DFT results

compound, space group, case, functional, remark, result, expt.
trigonal silver fulminate (AgNCO), "R-3, No. 148", -, AM05, -, average volume per atom 17.4 Å^3/atom, volume 16.27 Å³/atom (diffraction)
BaPdAgGa, "R3m, No. 160", -, HSE06, -, B_0 48 GPa, -
CaHfN2, "I4_1/amd, No. 141", -, PBEsol, without LO-TO splitting, maximum zone-center phonon frequency (no LO-TO splitting) 552 cm-1, -
Ba2Al7Ge, "P-4m2, No. 115", -, AM05, -, heat of formation -0.26 eV per atom, -
HfRuFeAl, "F-43m, No. 216", -, PBEsol, -, elastic-constant Debye temperature T_D 404.6 K, -
La3Y2LuSb3As3, "Cm, No. 8", -, HSE06, -, average volume per atom 29.2 Å^3/atom, -
MnSnF6, Fm-3m, -, AM05, not the ground state; without LO-TO splitting, maximum zone-center phonon frequency (no LO-TO splitting) 518 cm-1, -
Cd5ZnSSe5, "R3, No. 146", under biaxial strain of -0.5% in the (0001) plane, HSE12s, -, average volume per atom 27.1 Å^3/atom, -
AgSc2AsSe2, "I-4m2, No. 119", +3% axial strain in the [100] direction, optB88-vdW, -, average volume per atom 28.2 Å^3/atom, -
YVIr2Al, I-4m2, -, MACE-MPA-0 (machine-learned potential), -, B_0 137 GPa, -
sodium lanthanum sulfide, "R-3m, No. 166", -, PBEsol, without LO-TO splitting, maximum zone-center phonon frequency (no LO-TO splitting) 241 cm-1, -
Ti2Ag, "I4/mmm, No. 139", "uniaxial [100] strain of +2%, laterally clamped", GAM, -, lowest optical phonon frequency at Γ (imaginary shown as negative) 131.1 cm-1, -
MgAu2Sn, P4/mmm, -, LDA, -, average volume per atom 18.3 Å^3/atom, -
CaP4, P21/c, -, PBEsol, -, elastic-constant Debye temperature T_D 357.2 K, -
HfZr2GeO8, "P2/m, No. 10", -, r²SCAN, -, "calculated direct gap E_g,dir 2.851 eV", -
Cd2HgSe3, "Cc, No. 9", -, rVV10, doubtful: it includes the strain energy of another functional's geometry, heat of formation -0.40 eV per atom, -